{"compound": "AuIn2", "space_group": "Fm-3m", "measured": "volume 22.91 Å³/atom (diffraction)", "method": "WC", "volume per atom [Å³ per atom]": 23.3}
{"compound": "trigonal Ca2PbF6", "space_group": "P-3m1", "method": "SevenNet-0 (machine-learned potential)", "volume per atom [Å³ per atom]": 15.2}
{"compound": "Rb2Sn2O5", "space_group": "P4/mmm", "system": "-1.2% uniaxial strain along [100]", "method": "DFT (PBEsol)", "volume per atom [Å³ per atom]": 16.5}
{"compound": "CdHgSSe", "space_group": "R3m", "method": "PET-OMAD-S (machine-learned potential)", "volume per atom [Å³ per atom]": 26.7}
{"compound": "trigonal TaVN2", "space_group": "P3m1", "method": "PET-MAD-S 1.6 (machine-learned potential)", "volume per atom [Å³ per atom]": 11.6}
{"compound": "tetragonal ordered Mg0.5Cd0.25Zn0.25O", "space_group": "P4/mmm", "system": "+1% uniaxial strain along [110]", "method": "DFT (PBE)", "volume per atom [Å³ per atom]": 11.1}
{"compound": "tetragonal VNbO4", "space_group": "P-421m", "method": "CHGNet 0.3.0 (machine-learned potential)", "volume per atom [Å³ per atom]": 11.6}
{"compound": "cubic Li3Cd", "space_group": "Fm-3m", "method": "r2SCAN+SOC", "volume per atom [Å³ per atom]": 18.3}